Simulation summary

Crystal  Space group  System  Functional  Calculated bandgap energy [eV]  lab value
Mg2C3 (magnesium sesquicarbide)  Pnnm  -  DFT-PBEsol  1.57  -
SbI3  P-31m  -  GLLB-SC  2.84  SbI3 (R-3): band gap 2.3 eV
W3Ti3CN5  P3m1  -  DFT-PBEsol  0.00  -
intermetallic Co2Pt7  P-31m  fixed Rh2Pt7 cell  HISS  0.00  -
intermetallic TaW2Mo3  I4/mmm  -  r2SCAN+SOC  0.00  -
TlScS2O8  P-3m1  -  DFT-HSE06  6.23  -
Mo3NbSe6Te2  P3m1  at p = 2 GPa  rev-vdW-DF2  0.00  -
ZnMgSeTe  Cc  -  r2SCAN0  3.75  -
MgSbS2I  C2/m  -  DFT-HSE06  1.99  -
NbTaZnPb3O9  P3m1  -  evGW0@r2SCAN  4.06  -
cubic Mn7SrO12  -  -  HSEsol  0.00  -
strontium titanium nickel arsenide SrTiNiAs2  I-4m2  -  DFT-r2SCAN  0.00  -
SiSb4Se7  P-3m1  fixed SiBi4Se7 cell  BEEF-vdW  0.24  -
ZrMoCrN3  Imm2  -  DFT-r2SCAN  0.00  -
Ba5As2OSe  P4/mmm  fixed Ba5Sb2OSe cell  DFT (LDA)  0.61  -
titanium cobalt iridium silicide TiCo2IrSi5  P3m1  -  optB88-vdW  0.00  -
scandium rhodium cobalt germanide Sc3RhCo2Ge3  Amm2  -  DFT-PBEsol  0.00  -
In5Ga3Te4Se4  P3m1  -0.5% biaxial strain in the (0001) plane  HSE06+D3  0.83  -
HfTaSnS6  Cm  -  HSE06+D3(BJ)  0.00  -
sodium lithium manganese hydride Na2LiMnH6  P-3m1  -  MS-B86bl  0.55  -
intermetallic NbPt7  Fm-3m  -  PBEsol+DMFT  0.00  -
FeSi-type ruthenium monosilicide  -  ε_[110] = +1.6%, uniaxial  EV93  0.20  unstrained RuSi (P213): band gap 0.26 eV (electrical transport)
C4H4O2  P21  +3% biaxial strain in the (001) plane, other dimensions held  GW (G0W0@PBEsol)  6.99  -
SnHf2S5Se  P3m1  -  N12-SX  1.29  -